Computed values

Formula & Symmetry & System & measured & Theory & Remark & Result \\
\hline
TiSi$_3$C$_4$ & P3m1 & - & - & DFT-LDA & - & CBM effective mass 1.00 mₑ \\
wurtzite boron phosphide & P6$_3$mc & - & BP (F-43m): hole mobility = 500 cm²/(V s) (1e+18 carriers per cm³, 295 K); BP (adamantine, F-43m): hole mobility = 500 cm²/(V s) (300 K, Hall mobility); BP (sphalerite, F-43m): hole mobility = 70 cm²/(V s) (300 K, low-temperature form) & PBEsol on HSE06 bands with spin–orbit coupling & doubtful & hole drift mobility μ$_p$ (⊥ c, T = 300 K) 2110 cm²/(V s); c-axis μ$_p$ at room temperature 1655 cm²/(V s); μ$_p$ (∥ stress, 300 K) 1655 cm²/(V s); average hole mobility perpendicular to the stress at room temperature 2110 cm²/(V s) \\
rock-salt ZrC & Fm-3m & +1.5% biaxial strain in the (001) plane & - & DFT-LDA & - & DOS within ~0.2 eV of E$_F$ 0.151 states/eV per atom; mean Fermi speed 5.443 10⁵ m/s; strain energy 9.051 meV/atom; average of the two in-plane principal stresses (tension taken as positive) 8.122 GPa \\
c-boron arsenide & - & - & volume = 13.63 Å³/atom (diffraction) & GFN1-xTB (tight binding) & - & volume per atom 13.1 Å3/atom \\
Pd & Fm-3m & - & volume = 14.75 Å³/atom (diffraction) & DFT-LDA & - & volume per atom 14.1 Å3/atom \\
GaInP2 & P3m1 & - & - & DFT (PBEsol) & - & bulk modulus K 73 GPa \\
PdAgSn$_2$ & P$\bar{3}$m1 & - & - & DFT (PBEsol) & - & volume per atom 21.0 Å3/atom \\
inverse perovskite Ba$_3$PbO & Pm$\bar{3}$m & - & a = 5.459 Å (antiperovskite) & DFT (PBEsol) & - & unit-cell edge length a 5.411 Å; ρ$_{calc}$ 6.658 g/cm³; mean distance to the closest neighbouring atom 2.930 Å \\
B2 YAu & - & - & - & PET-OMAD-S (machine-learned potential) & - & bulk modulus K 89 GPa \\
ScAlN2 & P4/mmm & - & - & DFT-LDA & - & hole effective mass m$_h$* harmonically averaged over directions 0.287 mₑ \\
Ga2PN & P3m1 & - & - & DFT (PBEsol) & - & bulk modulus K 111 GPa \\
rutile-type iridium oxide & - & at 6 GPa & IrO2 (rutile, P42/mnm) at ambient pressure: a = 4.49, c = 3.14 Å; IrO2 (tetragonal, P42/mnm) at ambient pressure: density = 11.72 g/cm³ & DFT (PBEsol) & - & unit-cell edge length a 4.435 Å; unit cell dimension c 3.144 Å; ρ$_{calc}$ 12.04 g/cm³; mean distance to the closest neighbouring atom 1.939 Å; shortest O–X distance (X in the first shell) 1.939 Å; longest O bond length in the first coordination shell 1.976 Å \\
rock-salt ScAs & Fm-3m & at 5 GPa & ScAs (Fm-3m) at ambient pressure: volume = 20.39 Å³/atom (diffraction) & DFT (PBE) & - & volume per atom 19.6 Å3/atom \\
B2 ruthenium aluminide & - & - & - & DFT (PBEsol) & without LO-TO splitting & highest optical phonon frequency at Γ 321 cm^-1 \\
antiperovskite MgCNi$_3$ & - & - & - & PET-MAD-S 1.6 (machine-learned potential) & without LO-TO splitting & highest optical phonon frequency at Γ 600 cm^-1 \\
Cu$_3$OI & Pm$\bar{3}$m & - & - & PBEsol+D3(BJ) & - & volume per atom 14.0 Å3/atom \\
zinc-blende ZnS & - & +0.75% uniaxial strain along [111] & unstrained ZnS (zincblende, F-43m): band gap = 3.68 eV (300 K) & GW (G0W0@PBE) & - & calculated direct gap E$_g$,dir 3.346 eV \\
GaAl$_3$N$_4$ & P$\bar{4}$m2 & +3% uniaxial strain along [001] & - & DFT (PBEsol) & - & single-crystal elastic constant C33 300.7 GPa; single-crystal elastic constant C44 165.6 GPa; strain energy 5.313 meV/atom; tension-positive uniaxial stress 5.611 GPa; Hill-averaged Poisson ratio 0.251; aggregate compressional wave velocity V$_P$ 9.282 km/s \\
wurtzite CdS & P63mc & at 4 GPa & CdS (P63mc) at ambient pressure: a = 4.136, c = 6.714 Å; CdS (hexagonal, P63mc) at ambient pressure: density = 4819 kg/m³ (single crystal, 298 K) & DFT (PBEsol) & - & unit-cell edge length a 4.051 Å; unit cell dimension c 6.599 Å; ρ$_{calc}$ 5.118 g/cm³; mean distance to the closest neighbouring atom 2.477 Å; shortest S–X distance (X in the first shell) 2.477 Å; longest S bond length in the first coordination shell 2.482 Å \\
Ga$_2$PAs & P$\bar{4}$m2 & on the lattice of In2PAs & unstrained Ga2PAs (alloy, F-43m): band gap = 2.0 eV (300 K) & B3LYP & - & calculated bandgap 0.47 eV \\
rock-salt RbH & Fm-3m & - & - & DFT (PBE) & - & Hill-averaged Poisson ratio 0.200; aggregate compressional wave velocity V$_P$ 2.964 km/s; polycrystalline transverse sound velocity 1.815 km/s; Debye temperature Θ$_D$ from the average sound velocity 197.2 K \\
anatase (titanium dioxide) & - & - & electron mass = 1 m_e (anatase, single crystal) & GFN1-xTB (tight binding) & doubtful & CBM effective mass 1.04 mₑ \\
CaMg$_2$ & P6/mmm & - & CaMg2 (P63/mmc): volume = 28.74 Å³/atom (293 K, diffraction) & DFT (PBE) & - & volume per atom 29.0 Å3/atom \\
rock-salt lithium chloride & - & - & - & PW91 & doubtful & hole effective mass m$_h$* harmonically averaged over directions 1.141 mₑ \\
cubic spinel zinc thioaluminate & - & - & volume = 17.88 Å³/atom (diffraction) & DFT (PBEsol) & - & volume per atom 17.7 Å3/atom \\
ScY$_2$GaN$_4$ & R$\bar{3}$m & on the lattice of ScIn2GaN4 & - & DFT-LDA & - & calculated bandgap 0.33 eV \\
cubic boron antimonide & - & - & - & PET-OMAD-S (machine-learned potential) & - & volume per atom 17.8 Å3/atom \\
zinc-blende CdTe & F-43m & at 1 GPa & CdTe (zincblende, F-43m) at ambient pressure: hole mass = 0.63 m_e (300 K) & PW91 & - & hole effective mass m$_h$* harmonically averaged over directions 0.154 mₑ \\
HfZrSiN3 & I4mm & - & - & r2SCAN meta-GGA & - & volume per atom 10.7 Å3/atom \\
rutile zinc fluoride & - & - & C33 = 192.2 GPa, C44 = 39.5 GPa, Poisson's ratio = 0.341 (rutile, 298 K, Hill average of single-crystal constants, ultrasonic pulse) & DFT (PBEsol) & - & single-crystal elastic constant C33 199.2 GPa; single-crystal elastic constant C44 34.64 GPa; Hill-averaged Poisson ratio 0.358 \\
Au & Im-3m & - & Au (Fm-3m): band gap = 0 eV (a metal, no gap) & DFT (PBEsol) & - & calculated bandgap 0.00 eV \\
B2PN & Cm & - & - & DFT (PBE) & - & hole effective mass m$_h$* harmonically averaged over directions 0.490 mₑ \\